First-principles data

At the DFT-PBEsol level, Cu$_{4}$GeSn (Cmcm) shows a V/N of 14.2 A^3/atom.

According to DFT (r2SCAN), Fe$_{3}$Mn$_{3}$O$_{16}$P$_{4}$ (P$\bar{1}$) has a bulk modulus K of 88 GPa.

At the DFT (r2SCAN) level, CN$_{2}$O$_{2}$Tm$_{2}$ (P$\bar{3}$m1) shows a largest principal value of the r2SCAN BTE lattice thermal conductivity tensor at 300 K of 10.36 W m⁻¹ K⁻¹.

According to DFT (r2SCAN), a (210) slab of rocksalt PbPo has a surface energy γ of 0.26 J/m^2.

According to DFT (r2SCAN), pyrite-type PtBi2 (Pa-3) has a calculated band gap of 0.00 eV. Measurements on it find a band gap of 0 eV (a metal, no gap).

According to DFT (r2SCAN), Co$_{4}$P$_{4}$PrSr (P4/mmm) has a shear modulus G of 58 GPa and an E-modulus of 146 GPa.

According to r2SCAN+rVV10, Pb$_{2}$SnSrTe$_{4}$ (R$\bar{3}$m) has an E$_{f}$ of -0.80 eV atom⁻¹.

At the r2SCAN+rVV10 level, Dy$_{2}$SSe$_{2}$ (Pnma) shows an E$_{f}$ of -2.26 eV atom⁻¹.

According to DFT (r2SCAN), a (131) slab of Ca$_{5}$MnO$_{6}$ (C2/m) has a valence band maximum below the vacuum level of 2.95 eV.

According to DFT (r2SCAN), Bi$_{4}$O$_{7}$ (P$\bar{1}$) has a bulk modulus K of 80 GPa. Experimentally, Bi4O7 (P-1) has a bulk modulus of 101 GPa (synchrotron powder XRD in a diamond anvil cell).

According to Boltzmann equation in r2SCAN, FOTm (P2$_{1}$/c) has a wave-like tunneling fraction of the lattice thermal conductivity at 300 K from the Boltzmann transport equation with r2SCAN of 3.43 %, an anisotropy factor κ$_{lat}$(max)/κ$_{lat}$(min) at T = 300 K from the BTE with the r2SCAN meta-GGA of 1.65, a minimum over directions of the lattice thermal conductivity κ$_{l}$ at 300 K from r2SCAN Boltzmann transport of 6.17 W m⁻¹ K⁻¹, a mean phonon Γ/ω at 300 K (r2SCAN BTE) of 1.80 % and a directionally averaged lattice contribution to the thermal conductivity at 300 K (DFT, r2SCAN) of 8.2 W m⁻¹ K⁻¹.

According to Boltzmann equation in r2SCAN+rVV10, CrGeS$_{3}$ (R$\bar{3}$) has a wave-like tunneling fraction of the lattice thermal conductivity at 300 K from the Boltzmann transport equation with r2SCAN of 1.00 % and a mean fractional phonon linewidth ⟨Γ/ω⟩ at T = 300 K from vdW-corrected r²SCAN of 0.5 %.

According to DFT-PBEsol, Au$_{4}$Ba$_{5}$ (Cmce) has an E$_{f}$ of -0.62 eV atom⁻¹.

According to DFT (r2SCAN), Ag2InGaO4 (C2/m) has a net magnetization of 0.00 μB per atom.

At the strained cells' stresses (r2SCAN) level, CdCl$_{6}$Rb$_{4}$ (R$\bar{3}$c) shows a longitudinal modulus M passed to AMSET of 30 GPa.

According to DFT (r2SCAN), Al$_{4}$Ni$_{3}$Pt (P4/mmm) has a net magnetization of 0.00 μB per atom.

At the DFT (r2SCAN) level, C$_{2}$HfZr (R$\bar{3}$m) shows a shear modulus G of 183 GPa and an E-modulus of 437 GPa.

At the DFT (r2SCAN) level, B2 AlRh shows a square root of the Fermi-surface average of v_F² of 7.73 10⁵ m/s, an ω$_{p}$,a of 5.06 eV, a b-axis plasma frequency of 5.06 eV and a plasma frequency along the c axis of 5.06 eV.

According to r2SCAN+rVV10, BiLi$_{2}$Na (Fm$\bar{3}$m) has a V/N of 20.8 A^3/atom.

At the Boltzmann equation in the hybrid HSE06 level, monoclinic O$_{6}$SbScSr$_{2}$ shows a fractional contribution of the wave-like channel to κ$_{ph}$ at T = 300 K (BTE, HSE06 force constants) of 14.00 %, a κ$_{L}$,max/κ$_{L}$,min at 300 K (HSE06, BTE) of 1.09, a lowest principal lattice thermal conductivity (LTC) at 300 K from an HSE06 phonon BTE calculation of 3.51 W m⁻¹ K⁻¹, a mean frequency-normalised phonon linewidth at 300 K from HSE06 Boltzmann transport of 2.50 % and a directionally averaged HSE06 κ$_{L}$ at 300 K of 3.63 W m⁻¹ K⁻¹.

According to DFT (r2SCAN), KDyS2 (R-3m) has a shear modulus G of 31 GPa and an E-modulus of 77 GPa.

At the r2SCAN+rVV10 level, Bi$_{3}$SbSe$_{6}$ (P2$_{1}$/m) shows a ρ$_{calc}$ of 6.94 g/cm3, a ΔE vs. competing phases of 24 meV/atom and a crystal binding energy relative to isolated atoms of 3.04 eV atom⁻¹.

At the DFT (r2SCAN) level, Mn6Fe7 (I4/mmm) shows a ρ$_{calc}$ of 7.27 g/cm3, a ΔE vs. competing phases of 27 meV/atom, a crystal binding energy relative to isolated atoms of 3.98 eV atom⁻¹ and an electronic DOS g(E$_{F}$) of 0.66 per eV per atom.

At the DFT (r2SCAN) level, L21 Co$_{2}$SiV shows an E$_{f}$ of -0.47 eV atom⁻¹.